r2SCAN predicts that BaHfSiO5 in C2/c, No. 15 has a volume of 14 Å³/atom. HSEsol gives GaAl2N3 in Immm, No. 71 (under biaxial strain of +1.5% in the (010) plane, other dimensions fixed) a computed smallest direct gap of 3.842 eV. Measurements on GaAl2N3 (alloy, P63mc) find a band gap of 4.87 eV (film, optical transmittance and reflectance). r2SCAN gives InAlSb2 in R3m, No. 160 (-0.75% (0001) biaxial strain) a lattice constant a of 4.468 Å, a lattice constant c of 22.16 Å, a density of 5.012 g/cm³, a mean distance to the nearest neighbour of 2.708 Å, a shortest distance from Sb to its first shell of neighbours of 2.668 Å and a longest distance from Sb to its first shell of neighbours of 2.833 Å. LDA predicts that ScInAl2O6 in P-3m1 (at 12 GPa) has a computed band gap of 3.3 eV. SevenNet-l3i5 (machine-learned potential) gives stannic oxide (SnO2) in Cc, No. 9 a volume of 24 Å³/atom. Experiment gives SnO2 (P42/mnm) a volume of 11.97 Å³/atom (diffraction). r2SCAN+rVV10+SOC gives CuNbO3 in C2/m, No. 12 (+2% (001) biaxial strain) an energy relative to the unstrained cell of 3.540 meV/atom and a mean in-plane stress, positive in tension of 2.033 GPa. PET-OMAD-S (machine-learned potential) predicts that Mg2ZnO3 in Pmmm, No. 47 has a volume of 9 Å³/atom. r2SCAN gives Sn5GeSi3C3 in Cm, No. 8 a volume of 21 Å³/atom. r2SCAN+D3(BJ)-ATM gives NbWSnP in Imm2, No. 44 a formation energy of -0.2 eV/atom. EAM (force field) gives Ag7Cu in Fmmm, No. 69 a shear modulus (Hill average) of 33.68 GPa, a Young's modulus (Hill average) of 91.87 GPa, a Poisson's ratio (Hill average) of 0.364, a longitudinal speed of sound in a polycrystal of 3.914 km/s, a transverse speed of sound in a polycrystal of 1.812 km/s and an elastic Debye temperature of 238.4 K. LDA gives CdPSe3 in R-3, No. 148 (remark: without LO-TO splitting) a highest zone-center phonon frequency of 455 cm-1. r2SCAN gives Zn2SSe in P-4m2, No. 115 a computed band gap of 2.2 eV. HSE06 gives LaGaSi2 in P-3m1, No. 164 a computed band gap of 0.0 eV. r2SCAN gives Mg4ZnCdO6 in C2/m a computed band gap of 3.2 eV. LDA gives CsRbSiH6 in F-43m, No. 216 a formation energy of -0.3 eV/atom. MS1 gives Ti2TaNbGe2 in P-4m2, No. 115 (in the Sc2TaNbGe2 lattice) a density of states within about 0.2 eV of the Fermi level of 0.611 states/eV per atom. r2SCAN predicts that Ge3Si in P3m1, No. 156 has a lattice constant a of 3.959 Å, a lattice constant c of 13.01 Å, a density of 4.627 g/cm³ and a mean distance to the nearest neighbour of 2.422 Å. r2SCAN predicts that TaMoVCrC2 in P4mm (-1% uniaxial strain along [110]) has a mean transverse strain of 0.185 %. HSE06 predicts that half-Heusler HfRhBi has a computed smallest direct gap of 0.776 eV. r2SCAN gives MoNi2 in P6/mmm, No. 191 an elastic constant C13 of 131.6 GPa, an elastic constant C33 of 520.4 GPa, an elastic constant C44 of 63.85 GPa, a Poisson's ratio (Hill average) of 0.329, a longitudinal speed of sound in a polycrystal of 6.280 km/s and a transverse speed of sound in a polycrystal of 3.172 km/s. r2SCAN predicts that Cs2TlVSe4 in I-42m, No. 121 (at a pressure of 1 GPa) has a volume of 34 Å³/atom. rev-vdW-DF2 gives LaYInCd in F-43m, No. 216 (remark: without LO-TO splitting) a highest zone-center phonon frequency of 127 cm-1. r2SCAN predicts that NaLiCa2SbP in Pm has a highest zone-centre vibration of the computed cell of 340.4 cm⁻¹. r2SCAN+SOC predicts that Tl2PdHgBr6 in C2/m, No. 12 has a formation energy of -0.8 eV/atom. mBJ gives Li4ZnN2 in R-3m a mean electron effective mass of 0.72 m_e. r2SCAN predicts that BaSr2CaO4 in Cmmm, No. 65 (-2.4% (001) biaxial strain) has a lattice constant a of 7.156 Å, a lattice constant b of 10.09 Å, a lattice constant c of 3.708 Å, a density of 5.169 g/cm³, a mean distance to the nearest neighbour of 2.483 Å and a shortest distance from Ba to its first shell of neighbours of 2.642 Å. HSE06 predicts that RbNa2H3 in Immm (+1.5% uniaxial strain along [001]) has a volume of 19 Å³/atom. HSE06 predicts that Sr2BiTaO6 in Fm-3m has a formation energy of -2.5 eV/atom. r2SCAN gives Rb4SeTe in R-3m, No. 166 (-3.6% (11-20) biaxial strain) a volume of 46 Å³/atom. LDA predicts that In5PAs4 in I-4m2 (+1.2% biaxial strain in the (001) plane) has a volume of 27 Å³/atom. HSEsol gives B2 zirconium cobalt (remark: not the ground state) a density of states within about 0.2 eV of the Fermi level of 0.366 states/eV per atom, a spin polarisation near the Fermi level of 44.59 % and a largest spin moment on one atom of 1.713 μB. r2SCAN gives ZrPdIn in P63/mmc a density of 9.114 g/cm³, a mean distance to the nearest neighbour of 2.799 Å, a lattice constant a of 4.753 Å, a lattice constant c of 5.820 Å and a mean distance from the Pd site to its 7 nearest neighbours of 2.895 Å.